compound; space group; experiment; method; formation energy from the elements [eV per atom]
Zr9C2N4; P-3c1; -; r2SCAN; -1.3
Bi2 Pb2 Se5; P-3m1; -; r²SCAN+rVV10; -0.5
InSe; I4/mmm; InSe (rhombohedral, R3m): formation enthalpy = -118 kJ/mol, or -0.6115 eV/atom (298 K); r²SCAN+rVV10; -0.6
zincblende CdS; -; formation enthalpy = -147.6 kJ/mol (powder, 298 K, oxide melt drop solution calorimetry); HSE06+D3; -0.7
Nb4 Zr1; C2/m; -; r2SCAN; 0.1
Au3 Ge2 K1; Cmcm; -; r2SCAN; -0.2
Au2 Ca1 Si1; Cmcm; -; r2SCAN; -0.6
Li5AlO4; Pmmn; -; HSE06; -2.3